{"formula": "ordered In0.5Ga0.25Al0.25P", "sg": "P3m1", "xc": "GGA-PBE", "cell volume per atom [Å³/atom]": 23.6}
{"formula": "ScZnAlO4", "sg": "R3m", "case": "-3% biaxial strain in the (0001) plane", "xc": "rigid-ion Morse (force field)", "cell volume per atom [Å³/atom]": 10.3}
{"formula": "ordered Mg0.5Cd0.25Zn0.25Te", "sg": "Pm", "case": "Pm order with 46% unlike pairs", "xc": "GGA-PBE", "cell volume per atom [Å³/atom]": 33.6}
{"formula": "ordered Pb3Hg0.5Zn0.5Se4", "sg": "P2/m", "case": "-1.2% biaxial strain in the (001) plane", "xc": "GFN1-xTB (tight binding)", "cell volume per atom [Å³/atom]": 24.8}
{"formula": "SnSSe", "sg": "P2/m", "case": "+2% uniaxial strain along [001]", "xc": "PBE+D3(BJ)", "cell volume per atom [Å³/atom]": 24.3}
{"formula": "B2 NiSi", "sg": "Pm-3m", "xc": "r²SCAN", "cell volume per atom [Å³/atom]": 11.0, "observed": "NiSi (Pnma): volume 12.09 Å³/atom (diffraction)"}
{"formula": "Cs2LiInCl6", "sg": "Fm-3m", "xc": "PET-OMAD-S+D3(BJ) (machine-learned potential)", "cell volume per atom [Å³/atom]": 25.3, "observed": "Cs2LiInCl6 (R-3m): volume 28.02 Å³/atom (diffraction)"}
{"formula": "TaNbO5", "sg": "Cmcm", "xc": "GGA-PBE", "cell volume per atom [Å³/atom]": 19.2}